First-principles data

chalcopyrite MgSnAs2 by DFT (r2SCAN) → density 4.39 g/cm³, energy above competing phases -40 meV/atom
strontium zirconium oxide (SrZr2O5) (space group Cmcm) by DFT (r2SCAN) → bulk modulus 150 GPa
chalcopyrite CuGaTe2 by strained cells' stresses (r2SCAN+rVV10) → longitudinal modulus, as AMSET was given it 96 GPa
Y2GeAs (space group Cmcm) by r2SCAN+rVV10 → ratio of the second-greatest to the greatest of the three principal plasma energies 0.63, share of sunlight that a flat surface absorbs 58 %, transmittance of daylight through a film 10 nm thick 36 %, plasmonic quality −ε1/ε2 at 633 nm 0.00, reflectance at 633 nm 34 %, contrast of the reflectance between polarisations at 633 nm 2 points
ZnBeSi2N4(210) slab (space group Pc) by DFT (r2SCAN) → surface energy 2.29 J/m²
strontium gold oxide (SrAu2O4) (space group I41/a) by r2SCAN+U → formation energy -1.33 eV per atom
ordered Ga0.5Al0.5Sb (space group R3m) by evGW0 → calculated band gap 1.16 eV
spinel LiTi2O4 (space group Fd-3m) by r2SCAN, from the optical spectrum → plasma energy of the free electrons 2.20 eV
HgBeTe2 (space group I-42d) by perturbation theory (r2SCAN) → electronic permittivity, as AMSET was given it 9.5
erbium mercury sulfide (Er4HgS2) (space group Cmcm) by DFT (r2SCAN) → formation energy -1.51 eV per atom
indium tungsten oxide (In6WO12) (space group R-3) by r2SCAN+rVV10 → volume 12.2 Å³ per atom [experimental value: volume 12.19 Å³/atom (diffraction)]
bismuth ruthenium oxide (Bi2Ru2O7) (space group Fd-3m) by DFT (r2SCAN) → largest atomic moment 0.97 μB, magnetisation 0.00 T, size of the spin polarisation at Fermi level 0.00 %, lead of parallel spins over the best other order -79 meV per magnetic atom
Y3PtAl3Ge2 (space group P-62m) by DFT (r2SCAN) → shear modulus 57 GPa, Young's modulus 144 GPa
A15 Mo3Ir(321) slab by DFT-PBEsol → surface energy 3.19 J/m²
intermetallic Sr2Ag5Cd5 (space group Pmmm) by DFT (r2SCAN) → formation energy -0.24 eV per atom
intermetallic TaW (space group Fd-3m) by DFT (r2SCAN) → volume 16.7 Å³ per atom